PBEsol predicts that tetragonal Pt2Si (at p = 1.5 GPa) has a volume of 15.2 Å³/atom. In the lab, Pt2Si (I4/mmm) at ambient pressure shows a volume of 15.49 Å³/atom (diffraction).

LDA predicts that In3NP2 (space group P3m1, no. 156) has a volume of 21.1 Å³/atom.

PBEsol gives rock-salt ZrN a volume of 11.8 Å³/atom. When it is measured, the volume is 11.99 Å³/atom (diffraction).

MEAM (force field) predicts that rock-salt NbC (+0.8% isotropic strain within the (001) plane) has a volume of 12.0 Å³/atom. In experiments on unstrained NbC (Fm-3m), the volume is 11.16 Å³/atom (diffraction).

PET-OMAD-S (machine-learned potential) predicts that bcc V (at p = 3 GPa) has a volume of 12.7 Å³/atom. As measured, V (Im-3m) at ambient pressure has a volume of 13.88 Å³/atom (diffraction).

PBEsol gives α-Ta2C (space group P-3m1) (-3.6% biaxial strain in the (0001) plane) a volume of 12.9 Å³/atom. Measurements on unstrained Ta2C (P-3m1) find a volume of 13.77 Å³/atom (293 K, diffraction).

PBEsol predicts that scheelite SrWO4 (space group I4_1/a, no. 88) has a volume of 14.5 Å³/atom.

PBEsol gives vacancy-ordered double perovskite Cs2SnCl6 a volume of 30.8 Å³/atom. Measurements on it find a volume of 30.97 Å³/atom (diffraction).